Formula, Symmetry, Case, measured, Functional, Result
trigonal WTiCN, "P3m1, no. 156", uniaxial strain ∥ [0001]: -2%, -, DFT-LDA, volume 9.7 Å³/atom
Ag4WO4, I4/mmm, -, -, DFT-LDA, volume 13.3 Å³/atom
monoclinic NbTaLi2O6, "C2, no. 5", "[010] axis strained by +2%, remaining dimensions unchanged", -, MACE-MPA-0+D3(BJ) (machine-learned potential), "energy relative to the unstrained cell 3.004 meV/atom; uniaxial stress, positive in tension 3.974 GPa"
W2Mo3N5, P-6m2, +0.8% uniaxial strain along [0001], -, GGA-PBE, mean transverse strain -0.235 %
tetragonal Mo3P, "I-42m, no. 121", uniaxial strain ∥ [001]: -2.25%, "unstrained Mo3P (I-42m): volume = 14.46 Å³/atom (173 K, diffraction)", GGA-PBEsol, volume 14.1 Å³/atom
tetragonal CuCdO2, "P4/mmm, no. 123", -, -, AM05, formation energy -0.81 eV/atom
hexagonal PdO, "P63mc, no. 186", -, PdO (P42/mmc): band gap = 1.0 eV, GGA-PBE, calculated band gap 0.00 eV
Au3Sn, P-6m2, at 5 GPa, -, LAK, calculated band gap 0.00 eV